Calculated properties

Formula  Space group  Theory  Volume [Å³/atom]  expt.
La₃BiAl₄O₁₂  No. 229  r2SCAN meta-GGA  10.8  -
SnSiGe₂  No. 115  SevenNet-0 (machine-learned potential)  25.4  -
zinc metasilicate  No. 12  MACE-MPA-0+D3(BJ) (machine-learned potential)  10.3  ZnSiO3 (C2/c): volume 11.05 Å³/atom (diffraction)
Th  Fm-3m  PET-MAD-S 1.6 (machine-learned potential)  30.7  volume 32.86 Å³/atom (diffraction)
La₃Pb₇  No. 65  DFT (PBEsol)  29.5  -
AuGa2  Fm-3m  MACE-MPA-0 (machine-learned potential)  19.9  volume 18.57 Å³/atom (diffraction)
RhCo4Ni2  R3m  DFT (PBE)  11.6  -
pentlandite FeCo₈S₈  -  DFT (PBE)  13.7  -